Computed values

Task: estimate the rev-vdW-DF2 result for hexagonal MoPI (P6̄m2) (at 2 GPa).
Answer: cell length a 3.362 Å, cell length c 12.26 Å, D_calc 7.027 g cm⁻³, average nearest-neighbour interatomic distance 2.612 Å, minimum first-shell coordination distance d_min of I 2.791 Å and longest center-to-vertex distance in the I coordination polyhedron 2.791 Å

Q: What does DFT-LDA give for orthorhombic Nb₂Cs₂I₃Br₃ (Amm2) (+1% biaxial strain in the (001) plane)?
A: The cell length a is 5.808 Å, the b-axis lattice constant is 8.067 Å, the cell length c is 13.95 Å, the D_calc is 5.449 g cm⁻³, the average nearest-neighbour interatomic distance is 2.874 Å and the minimum first-shell coordination distance d_min of Br is 2.669 Å.

Q: What does DFT (PBE) give for C54 TiSi₂ (+3% biaxial strain in the (010) plane)?
A: The cell length a is 4.952 Å, the b-axis lattice constant is 8.232 Å, the cell length c is 8.816 Å, the D_calc is 3.846 g cm⁻³, the average nearest-neighbour interatomic distance is 2.611 Å and the minimum first-shell coordination distance d_min of Ti is 2.628 Å.
When TiSi2 (Fddd) is measured, a = 4.8, b = 8.27, c = 8.55 Å (quoted from Rosenkranz and Frommeyer, on the paper's own axes). When unstrained TiSi2 (orthorhombic, Fddd) is measured, the density is 4.15 g/cm³ (theoretical density).

Q: What does DFT (PBE) give for tetragonal CoNi₂GeAl₂ (P4mm) (-2.4% uniaxial strain along [110])?
A: The cell length a is 2.873 Å, the cell length c is 8.817 Å, the D_calc is 6.913 g cm⁻³, the average nearest-neighbour interatomic distance is 2.471 Å, the minimum first-shell coordination distance d_min of Ni is 2.479 Å and the longest center-to-vertex distance in the Ni coordination polyhedron is 2.973 Å.

Q: What does DFT (PBE) give for monoclinic CoIr₂Ru (C2/m) (-1.6% biaxial strain in the (001) plane)?
A: The cell length a is 8.701 Å, the b-axis lattice constant is 2.646 Å, the cell length c is 4.658 Å, the D_calc is 17.10 g cm⁻³, the average nearest-neighbour interatomic distance is 2.628 Å and the minimum first-shell coordination distance d_min of Ir is 2.626 Å.

Q: What does DFT (PBE) give for monoclinic Co₃V₃AsP (C2)?
A: The cell length a is 12.49 Å, the b-axis lattice constant is 4.921 Å, the cell length c is 8.942 Å and the lattice parameter β (conventional cell) is 134.2 degrees.

Q: What does r2SCAN+D3(BJ) give for tetragonal HCl (I4mm) (at 3 GPa)?
A: The cell length a is 3.549 Å, the cell length c is 4.869 Å, the D_calc is 1.974 g cm⁻³ and the average nearest-neighbour interatomic distance is 1.284 Å.
In experiments on HCl (solid) at ambient pressure, the density is 1.503 g/cm³ (78 K).

Task: estimate the r2SCAN meta-GGA result for TaNbRu2Co2 (Imm2) (-1% uniaxial strain along [010]).
Answer: cell length a 4.821 Å, b-axis lattice constant 4.957 Å, cell length c 6.960 Å, D_calc 11.86 g cm⁻³, average nearest-neighbour interatomic distance 2.564 Å and minimum first-shell coordination distance d_min of Ta 2.835 Å

Q: What does DFT (PBEsol) give for tetrataenite (NiFe) (-1% biaxial strain in the (001) plane)?
A: The cell length a is 2.449 Å, the cell length c is 3.558 Å, the D_calc is 8.916 g cm⁻³, the average nearest-neighbour interatomic distance is 2.449 Å, the minimum first-shell coordination distance d_min of Fe is 2.449 Å and the longest center-to-vertex distance in the Fe coordination polyhedron is 2.482 Å.
Measurements on unstrained NiFe (tetrataenite, P4/mmm) find a = 2.533, c = 3.582 Å (X-ray diffraction) and a density of 8.275 g/cm³ (calculated from cell).

Q: What does DFT (PBE) give for hexagonal MoTi₂C₂Si (P6₃mc)?
A: The cell length a is 3.075 Å, the cell length c is 17.49 Å, the D_calc is 5.652 g cm⁻³ and the average nearest-neighbour interatomic distance is 2.206 Å.

Q: What does DFT (PBE) give for Ti2Nb2Co5Ni (P4/mmm) (-1.5% uniaxial strain along [110])?
A: The cell length a is 3.029 Å, the cell length c is 14.35 Å, the D_calc is 8.005 g cm⁻³, the average nearest-neighbour interatomic distance is 2.532 Å, the minimum first-shell coordination distance d_min of Nb is 2.531 Å and the longest center-to-vertex distance in the Nb coordination polyhedron is 2.703 Å.

Task: estimate the DFT (PBE) result for hexagonal Cu₂SSe (P6̄m2) (at 6 GPa).
Answer: cell length a 3.846 Å, cell length c 16.55 Å, D_calc 5.595 g cm⁻³ and average nearest-neighbour interatomic distance 2.261 Å

Task: estimate the DFT (PBEsol) result for monoclinic NiHf₃Si₄ (Pm) (+0.75% biaxial strain in the (010) plane).
Answer: cell length a 5.121 Å, b-axis lattice constant 3.745 Å, cell length c 6.756 Å, D_calc 9.216 g cm⁻³, average nearest-neighbour interatomic distance 2.470 Å and minimum first-shell coordination distance d_min of Hf 2.614 Å

Q: What does DFT (PBEsol) give for FeCoNi (P3m1) (-3% uniaxial strain along [0001])?
A: The cell length a is 2.478 Å, the cell length c is 5.914 Å, the D_calc is 9.160 g cm⁻³, the average nearest-neighbour interatomic distance is 2.432 Å, the minimum first-shell coordination distance d_min of Ni is 2.429 Å and the longest center-to-vertex distance in the Ni coordination polyhedron is 2.478 Å.

Q: What does DFT (PBEsol) give for monoclinic NbTaP₂ (Cm)?
A: The cell length a is 11.77 Å, the b-axis lattice constant is 3.309 Å, the cell length c is 6.637 Å, the D_calc is 8.989 g cm⁻³, the average nearest-neighbour interatomic distance is 2.515 Å and the lattice parameter β (conventional cell) is 106.3 degrees.

Task: estimate the DFT (PBEsol) result for monoclinic NiPt₃Ge₂Si₂ (Pm) (-3% biaxial strain in the (001) plane).
Answer: cell length a 5.410 Å, b-axis lattice constant 3.457 Å, cell length c 6.166 Å, D_calc 12.18 g cm⁻³, average nearest-neighbour interatomic distance 2.407 Å and minimum first-shell coordination distance d_min of Pt 2.400 Å